| formula | space group | system | lab value | functional | result |
|---|---|---|---|---|---|
| Ru2SeS3 | R-3 | - | - | G0W0 with spin-orbit coupling | theoretical band gap 0.83 eV |
| Mg$_2$AsN$_3$ | Cmc2$_1$ | - | - | diffusion Monte Carlo on cohesion (with LDA's fixed nodes, against r2SCAN) | correction by diffusion Monte Carlo to the cohesive energy 0.02 eV per atom |
| dimagnesium silicate | Pbam | - | Mg2SiO4 (Pnma): volume 10.37 Å³/atom (298 K, diffraction) | r2SCAN | volume 8.8 Å³ per atom |
| Co$_2$Hf$_2$NbN$_5$ | P2$_1$/m | - | - | r2SCAN | volume 10.8 Å³ per atom |
| AlBN2 | P21 | - | - | r2SCAN | energy of formation -1.45 eV per atom |
| inverse spinel nickel cobalt oxide | Imma | - | - | r2SCAN+U | volume 9.7 Å³ per atom |
| Li$_2$AgSiO$_4$ | C2/c | double counting: following, kelvin: 600 | - | r2SCAN+DMFT at 600 K | magnetic ions' share of the states at the poorer edge of the gap by DMFT, taken as 0 if there is no gap or a wide band sets it 37 % |
| ordered Mg$_{0.25}$Zn$_{0.75}$Se | I$\bar{4}$2m | - | - | HSE06 | energy of formation -1.00 eV per atom |
| Mn$_2$VS$_3$ | Pbcm | - | - | r2SCAN+rVV10 | energy of formation -1.18 eV per atom |
| Hf$_2$VRu$_3$ | P$\bar{3}$m1 | double counting: fixed, bands: r2scan, kelvin: 600 | - | r2SCAN+DMFT at 600 K with a fixed double counting | magnetic ions' share of the states at the poorer edge of the gap by DMFT, taken as 0 if there is no gap or a wide band sets it 0.00 % |
| Ta$_6$Co$_6$Be | R$\bar{3}$m | - | - | r2SCAN | theoretical band gap 0.00 eV |
| Zn$_3$Fe$_2$SiS$_8$ | Pc | transition: Curie | - | r2SCAN linear response | mean-field Curie temperature by linear response 1514 K; Curie-Weiss temperature by linear response -1389 K; magnon bandwidth by linear response 186 meV |
| TiVFe$_2$Ru$_4$ | P4/mmm | - | - | r2SCAN | largest atomic moment 3.38 μB; magnetisation 0.98 T; size of the spin polarisation at Fermi level 66 %; lead of parallel spins over the best other order 98 meV per magnetic atom |
| NbSeO$_4$ | Pmm2 | - | - | r2SCAN+rVV10 | energy of formation -1.84 eV per atom |
| Li$_3$CaMnN$_3$ | R$\bar{3}$ | - | band gap 1.19 eV (powder, diffuse reflectance) | HSE06 | theoretical least direct gap 2.77 eV |
| Y2Zr5O10N2 | P-1 | - | - | r2SCAN | shear modulus 87 GPa; Young's modulus 226 GPa |
| Mo$_2$Se$_5$ | P1 | - | - | r2SCAN+rVV10 | energy above competing phases 14 meV/atom |
| O1-CoO2 | P-3m1 | - | - | r2SCAN+U+rVV10 | largest atomic moment 1.04 μB; magnetisation 0.00 T; lead of parallel spins over the best other order -20.1 meV per magnetic atom |
| HgNi$_3$O$_4$ | P$\bar{3}$m1 | start: HSE06 | - | spin-polarised G₀W₀@HSE06 | margin from the conduction edge up to the lowest empty d level by G0W0 from HSE06 3.65 eV |
| ScTiSi | I4/mmm | - | - | r2SCAN | largest atomic moment 0.84 μB; magnetisation 0.33 T; size of the spin polarisation at Fermi level 24 %; lead of parallel spins over the best other order 25 meV per magnetic atom |
| LiNiPd$_2$(110) surface | P4/mmm | - | - | PBEsol | work function 4.22 eV |
| Ni$_3$Ge$_2$(0001) surface | R$\bar{3}$m | no spin | - | r2SCAN | work function 4.77 eV |
| Ba2CuSe3 | P4/nmm | - | - | r2SCAN | volume 29.3 Å³ per atom |
| Pt$_5$Se$_4$ | P2$_1$/c | - | volume 18.35 Å³/atom (diffraction), formation enthalpy -242.7 kJ/mol (monoclinic, 298 K) | the learned potential PET-MAD, at its own relaxed structure and not DFT's | volume in a learned potential, at its own relaxed structure 19.46 Å³ per atom; formation energy in a learned potential, at its own relaxed structures -0.103 eV per atom; energy above rivals in a learned potential, at its own relaxed structures 270 meV per atom |